Within HSE06@PBE, V$_{\mathrm{O}}^{0}$ (2-fold site) in SrAl$_{2}$B$_{2}$O$_{7}$ (R32) (36-atom supercell) is found to have a computed largest eigenvalue gap in the neighborhood of the Fermi level of 4.754 eV and a computed energy of the lowest unoccupied state relative to the highest occupied state of 4.754 eV.
A slab cut parallel to the (110) plane of GeNiSi (roughly 8 angstroms thick) was studied in DFT-PBEsol, where its D(E) averaged from about 0.2 eV below to about 0.2 eV above E$_{F}$ equals 0.284 states/eV per atom.
Within TPSS, intermetallic Au$_{3}$Zn (P$\bar{6}$m2) is found to have a D(E) averaged from about 0.4 eV below to about 0.4 eV above E$_{F}$ of 0.302 states/eV per atom.
HfTiGe2Si2 (F222) was studied in DFT-r2SCAN, where its D(E) averaged from about 0.4 eV below to about 0.4 eV above E$_{F}$ equals 0.314 states/eV per atom.
Cd6S5Se (P3m1) was studied in MACE-MPA-0 (machine-learned potential), where its c$_{44}$ equals 12.40 GPa and its polycrystalline Poisson's ratio ν (Hill average) equals 0.365.
Within DFT-PBE, Sn$_{\mathrm{Mo}}$ in HfMoCN (P3m1) (Sn doping level: 25%) is found to have a D(E) averaged from about 0.4 eV below to about 0.4 eV above E$_{F}$ of 0.405 states/eV per atom.
Within DFT-PBE, the (11$\bar{2}$0) face of titanium molybdenum nitride TiMoN$_{2}$ (P$\bar{6}$m2) (7.2 Å slab) is found to have an electron work function of 4.0 eV.
Within BLYP, a neutral W_i center in NbWTe4 (P-6m2) (relative to the pure elements, supercell of 24 atoms) (remark: doubtful: it includes the strain energy of another functional's geometry) is found to have a formation energy E$_{f}$ of 3.4 eV.
Within MACE-MPA-0 (machine-learned potential), the potassium bismuth oxide K$_{4}$Bi$_{2}$O$_{5}$ (Amm2) is found to have a maximum zone-centre phonon frequency ω$_{max}$ of the modelled cell of 607.6 cm⁻¹.
Within DFT-PBEsol, Cd$_{2}$SnGeO$_{6}$ (R3) is found to have a c$_{33}$ of 195.1 GPa, a c$_{44}$ of 77.09 GPa, a maximum zone-centre phonon frequency ω$_{max}$ of the modelled cell of 704.1 cm⁻¹, a polycrystalline Poisson's ratio ν (Hill average) of 0.296, a polycrystalline P-wave velocity of 6.074 km/s and a transverse sound velocity v$_{t}$ of the polycrystalline aggregate of 3.270 km/s.
Within DFT (LDA), V$_{\mathrm{Li}}^{0}$ in cubic perovskite LiSrH$_{3}$ (supercell size: 40 atoms, reference: pure elements) is found to have a formation energy E$_{f}$ of 3.0 eV.
Within DFT-PBEsol, W$_{\mathrm{Mo}}$ (3-fold site) in hafnium molybdenum carbide Hf$_{2}$Mo$_{2}$C$_{3}$ (R3m) (sublattice concentration 1/8) is found to have a substitutional energy of 0.2 eV.
Within rev-vdW-DF2, TiPtSe2Te2 (P-3m1) is found to have a D(E) averaged from about 0.4 eV below to about 0.4 eV above E$_{F}$ of 0.586 states/eV per atom, a degree of spin polarisation around E$_{F}$ of 20.87 % and a maximum spin magnetic moment on a single atom of 0.273 μB.
As measured, MgZnO2 (alloy, P63mc) has a band gap of 4.5 eV (film). the magnesium zinc oxide MgZnO$_{2}$ (P4/mmm) was studied in DFT-HSE06, where its computed largest eigenvalue gap in the neighborhood of the Fermi level equals 3.474 eV and its computed energy of the lowest unoccupied state relative to the highest occupied state equals 3.474 eV.
Within DFT-PBEsol, the (001) surface of beta-tin Si (I41/amd) (6.6 Å film) (remark: doubtful) is found to have a D(E) averaged from about 0.2 eV below to about 0.2 eV above E$_{F}$ of 0.404 states/eV per atom.
In experiments on bulk ZrTiO4 (alloy, Pbcn), the band gap is 3.65 eV (diffuse reflectance at room temperature). Within DFT-PBE, the (100) face of zirconium titanium oxide ZrTiO$_{4}$ (I$\bar{4}$m2) (7.8 Å slab) is found to have a computed smallest direct gap of 3.183 eV.
Within DFT (LDA), Co$_{\mathrm{Pd}}^{0}$ in intermetallic Fe$_{4}$Co$_{3}$Pd (Im$\bar{3}$m) (32-atom supercell) is found to have a mean radial displacement of the defect's first coordination shell (positive outward) of -0.084 Å and a displacement d$_{max}$ of the most displaced host atom of 0.084 Å.
intermetallic KNaPb$_{7}$ (P3m1) was studied in PET-OMAD-S (machine-learned potential) (remark: doubtful: it relaxed to a cell whose proportions differ from the given one's by over 8%), where its G$_{Hill}$ equals 3.34 GPa, its E$_{VRH}$ equals 9.58 GPa, its maximum zone-centre phonon frequency ω$_{max}$ of the modelled cell equals 92.38 cm⁻¹ and its enthalpy of mixing ΔH$_{mix}$ from the P$\bar{3}$m1 end members K$_{2}$Pb$_{7}$ and Na$_{2}$Pb$_{7}$ equals -0.443 meV per atom.
Within DFT-PBE, a neutral O interstitial in Sn3SiC4 (P-43m) (32-atom cell, from the pure elements) is found to have a formation energy E$_{f}$ of -0.7 eV.
The (110) face of titanium tin sulfide TiSnS$_{4}$ (Imma) (10.2 Å slab) was studied in DFT-r2SCAN, where its electron affinity equals 5.4 eV.
Within DFT-PBEsol, Pd$_{\mathrm{Rh}}$ in intermetallic RhCo$_{3}$ (P$\bar{6}$m2) (Pd doping level: 11.1%) is found to have a unit-cell edge length a of 2.555 Å, a c of 8.082 Å, a mean dopant-site bond length (CN = 12) of 2.576 Å and a relative variation of the volume per atom of 0.250 %.
The (110) face of Ti$_{2}$ZrCN$_{2}$ (I4mm) (8.7 Å slab) was studied in vdW-DF-cx (remark: doubtful: it includes the strain energy of another functional's geometry), where its surface energy γ equals 1.7 J m-2.
intermetallic NiCu$_{2}$Au (P2/m) was studied in DFT-PBE, where its D(E) averaged from about 0.4 eV below to about 0.4 eV above E$_{F}$ equals 0.600 states/eV per atom.
N$_{\mathrm{O}}$ (site 2 of 10) in MgGe$_{2}$O$_{5}$ (Pc) (sublattice concentration 1/20) was studied in PBE+D3, where its M$_{tot}$ per cell equals 1 μB and its maximum spin magnetic moment on a single atom equals 0.808 μB.
Br$_{\mathrm{S}}$ in a sheet of tungsten sulfide WS$_{2}$ (sublattice concentration 1/24) was studied in RPBE (remark: doubtful: it includes the strain energy of another functional's geometry), where its substitutional energy equals 2.1 eV.
The (110) surface of TaCo2Al (P4/mmm) (7.9 Å film) was studied in DFT-r2SCAN (remark: doubtful: it includes the strain energy of another functional's geometry), where its surface energy γ equals 2.6 J m-2.
An ultrathin sheet of ZrTiSeS$_{3}$O$_{2}$ was studied in DFT (LDA), where its computed energy gap equals 0.6 eV.
Within vdW-DF-C09, the (001) face of rutile HfO$_{2}$ (6.4 Å slab) is found to have an IP of 6.4 eV.
The (100) face of intermetallic AgNiIn (I4mm) (7.9 Å slab) was studied in DFT-PBEsol, where its surface energy γ equals 1.3 J m-2.
The (11$\bar{2}$0) face of intermetallic NiAl$_{6}$ (R$\bar{3}$m) (7.0 Å slab) was studied in DFT (LDA), where its D(E) averaged from about 0.2 eV below to about 0.2 eV above E$_{F}$ equals 0.443 states/eV per atom.
Within SevenNet-0 (machine-learned potential), the (001) face of B20 NiSi (P2$_{1}$3) (9.0 Å slab) is found to have a surface energy γ of 0.6 J m-2.
Within PET-OMat-S (machine-learned potential), the (11$\bar{2}$0) face of In$_{2}$PSb (P3m1) (4.4 Å slab) is found to have a surface energy γ of 0.3 J m-2.